KBCF6 (P21/c): theory against experiment

Volume. Calculations give 13.23 Å³/atom with r2SCAN. Experiment gives 13.65 Å³/atom (diffraction).